At the MS0 level, the (010) surface of Pd3Au4 intermetallic (Immm, No. 71) (slab thickness = 3.9 Å) (remark: doubtful) shows a work function φ of 5.24 eV.
According to r2SCAN, CaAuPb2 intermetallic (P4/nmm, No. 129) has an electronic density of states near the Fermi level (within about 0.4 eV) of 0.445 states/eV per atom.
At the PBEsol0 level, neutral Li at an interstitial site in Mg3VO4 (magnesium vanadium oxide) (P2/c, No. 13) (32-atom supercell) shows a calculated energy gap between occupied and unoccupied states of 0.000 eV.
According to r2SCAN, Ta substituting for Sc in Sc2Pd4ZnIn (R-3m) (1 in 8) has a substitution energy E_sub of 1.95 eV.
According to r2SCAN, a (010) surface slab of BaZnP (barium zinc phosphide) (thickness ≈ 12 Å, indices referred to the ordered cell) has a calculated direct band gap of 0.515 eV.
According to PBEsol, a neutral O vacancy (site 1 of 4) in Ba2Ta5O9 (P4/mmm) (32-atom cell, from the pure elements) has a defect formation enthalpy ΔHf of 6.16 eV.
According to PBEsol+D3(BJ), an atomically thin sheet of HgHI (P1, No. 1) (2-layer) has a me* of 0.29 m_e.
According to r2SCAN+rVV10, SnO (Pmn21) has a Voigt–Reuss–Hill shear modulus of 15.53 GPa, a polycrystalline Young's modulus (Hill) of 37.58 GPa and a Poisson's ratio (Hill) of 0.210.
According to PBEsol, the (100) surface of Ag2CuPS4 (I-4, No. 82) (slab thickness = 8.3 Å) has a surface energy of 0.45 J/m².
According to r2SCAN+D3(BJ), In substituting for Mg in MgHgSi2P4 (I-4) (1 in 8) (remark: doubtful) has a substitution energy E_sub of 1.90 eV.
At the r2SCANh level, Pb8Mg2TeS5Se4 (Amm2, No. 38) shows a calculated band-gap energy of 1.23 eV.
At the HSE06+D3(BJ) level, a neutral Sn monovacancy in Sn2Se3 (tin selenide) (R-3m, No. 166) (35-atom supercell, Sn-rich conditions) (remark: doubtful: it includes the strain energy of another functional's geometry) shows a defect formation enthalpy ΔHf of 1.40 eV.
At the LDA+SOC level, BaCaIrZn6 intermetallic (P3m1, No. 156) shows an enthalpy of formation of -0.19 eV atom⁻¹.
At the PBEsol level, Sc-site Mn in Sc3PtGa2Al3 intermetallic (P-62m, No. 189) (site fraction 1/9) shows a substitution energy E_sub of 2.43 eV.
According to HSE06+D3, Sb2SSe2 (R-3m, No. 166) has a calculated band-gap energy of 0.38 eV. As measured, Sb2SSe2 (alloy, Pnma) has a band gap of 1.25 eV (nanostructure, optical absorption).
According to evGW0@r2SCAN, Sn substituting for Si in reidite (ZrSiO4) (I41/a) (1 in 4) has a calculated largest gap near EF of 6.281 eV and a calculated energy gap between occupied and unoccupied states of 6.281 eV. Measurements on undoped ZrSiO4 (phase not stated) find a band gap of 6.5 eV (approximate).
According to r2SCAN, neutral S on the Sn site in Cd2SnS2Se (P3m1, No. 156) (supercell size: 24 atoms, reference: pure elements) has a defect formation enthalpy ΔHf of 1.76 eV.
According to MS-PBEl, Sb substituting for Se (site 5 of 8) in Pt5Se8Te2 (P3m1) (1 in 24) has an electronic density of states near the Fermi level (within about 0.4 eV) of 0.282 states/eV per atom.
At the r2SCAN level, the (100) surface of SnTe5 (tin telluride) (P2/m, No. 10) (slab thickness = 11.0 Å) shows a surface energy of 0.27 J/m².
According to r2SCAN, a neutral Sn-on-Te antisite (3-fold site) in SnSTe (R3m) (24-atom cell) has an electronic density of states near the Fermi level (within about 0.4 eV) of 0.330 states/eV per atom.
At the rev-vdW-DF2 level, Zr-site Hf (site 3 of 3) in ZrNbCN (P3m1, No. 156) (Hf doping level: 16.7%) shows an electronic density of states near the Fermi level (within about 0.4 eV) of 0.284 states/eV per atom.
At the vdW-DF level, a neutral Ir vacancy in BaIr2Ga9 (P6/mmm) (24-atom cell, from the pure elements) (remark: doubtful: it includes the strain energy of another functional's geometry) shows a defect formation enthalpy ΔHf of 0.86 eV.
According to r2SCAN, a neutral La monovacancy (site 1 of 3) in La3Ti4O12 (lanthanum titanium oxide) (Amm2, No. 38) (38-atom supercell) has an average nearest-neighbor outward relaxation at the defect site of 0.121 angstrom and a greatest distance moved by any host atom of 0.290 angstrom.
At the r2SCAN level, Ti3Pd7 intermetallic (C2/m, No. 12) shows an electronic density of states near the Fermi level (within about 0.2 eV) of 0.675 states/eV per atom.